| formula | space group | case | expt. | method | result |
|---|---|---|---|---|---|
| Mn5Ge3 | I4/mcm | - | Mn5Ge3 (hexagonal D8_8 Mn5Si3-type, P63/mcm): ordered moment 2.6 μB (for Mn, magnetometry) | PBEsol | mean density of states in a window of roughly ±0.4 eV centred on EF 1.054 states/eV per atom; electron spin polarization in an energy window around EF 18.72 %; highest spin moment of any atom 2.138 μ_B |
| monoclinic CoPd2 | C2/m | ferromagnetic (010) planes stacked antiferromagnetically | - | HSE06 | mean density of states in a window of roughly ±0.4 eV centred on EF 0.312 states/eV per atom; highest spin moment of any atom 2.517 μ_B |